DFT (PBE) gives a magnesium substitutional on lithium in sodium lithium fluoride (Na2LiF3) [P-3m1, No. 164] (1 of 4 replaced) a lattice constant a of 3.235 Å, a lattice constant c of 8.137 Å, a mean distance from the doped site to its 6 nearest neighbours of 2.080 Å and a change in volume per atom of 6.720 %.
PBE+D3(BJ) predicts that Ta2W2Se5Te3 [P3m1, No. 156] has a lattice constant a of 3.407 Å and a lattice constant c of 26.29 Å.
DFT (r2SCAN) gives a sulfur substitutional on nitrogen in Hf2CN [P4/mmm, No. 123] (dopant: S, 12.5%) a lattice constant a of 3.268 Å, a lattice constant c of 4.605 Å, a mean distance from the doped site to its 6 nearest neighbours of 2.462 Å and a change in volume per atom of 2.880 %.
DFT (PBE) predicts that rock salt NbC [Fm-3m, No. 225] has a lattice constant a of 4.482 Å, a density of 7.738 g/cm³, a mean distance to the nearest neighbour of 2.241 Å and a shortest distance between two atoms of 2.241 Å. In the lab, it shows a = 4.47 Å (face centered cubic) and a density of 7.85 g/cm³ (face-centred cubic).
DFT (PBE) gives a strontium substitutional on rubidium (20-fold site) in rubidium hafnium oxide (Rb2Hf2O5) [P4/mmm, No. 123] (1 of 8 replaced) a lattice constant a of 4.084 Å, a lattice constant c of 9.023 Å, a mean distance from the doped site to its 20 nearest neighbours of 3.181 Å and a change in volume per atom of -0.331 %.
DFT (r2SCAN) predicts that Ga substituting for Si (5-fold site) in ThCoSi3 [I4mm] (1 in 15) has a lattice constant a of 4.168 Å, a lattice constant c of 9.471 Å, a mean distance from the doped site to its nearest neighbour of 2.368 Å and a change in volume per atom of 0.752 %.
DFT (PBE) predicts that VPdNi intermetallic [Imm2, No. 44] has a lattice constant a of 2.690 Å, a lattice constant b of 3.597 Å, a lattice constant c of 8.083 Å, a density of 9.175 g/cm³, a mean distance to the nearest neighbour of 2.577 Å and a shortest distance between two atoms of 2.554 Å.
DFT (PBE) gives Hf3Zr2N5 [C2/m] a lattice constant a of 5.579 Å, a lattice constant b of 3.223 Å and a lattice constant c of 13.31 Å.
PBE+D3(BJ) gives F substituting for O in α-SnO [P4/nmm] (1 in 16) a lattice constant a of 3.843 Å, a lattice constant c of 4.685 Å, a mean distance from the doped site to its 4 nearest neighbours of 2.398 Å and a change in volume per atom of -1.200 %.
DFT (PBE) predicts that a chlorine substitutional on selenium (site 2 of 2) in Zn3S2Se [Cm, No. 8] (1 of 6 replaced) has a lattice constant a of 14.52 Å, a lattice constant b of 3.934 Å, a lattice constant c of 9.400 Å, a mean distance from the doped site to its 4 nearest neighbours of 2.603 Å and a change in volume per atom of 1.279 %.
DFT (PBE) predicts that barium lead oxide (BaPbO3) [Imma, No. 74] has a lattice constant a of 6.132 Å, a lattice constant b of 8.678 Å and a lattice constant c of 6.218 Å. In experiments on it, a = 6.007, b = 8.476, c = 6.063 Å (diffraction, on the paper's own axes).
DFT (PBEsol) predicts that a titanium substitutional on scandium (site 2 of 2) in scandium aluminum nitride (Sc3Al2N5) [I4/mmm, No. 139] (dopant: Ti, 6.67%) has a lattice constant a of 3.062 Å, a lattice constant c of 21.55 Å, a mean distance from the doped site to its 6 nearest neighbours of 2.107 Å and a change in volume per atom of -1.073 %.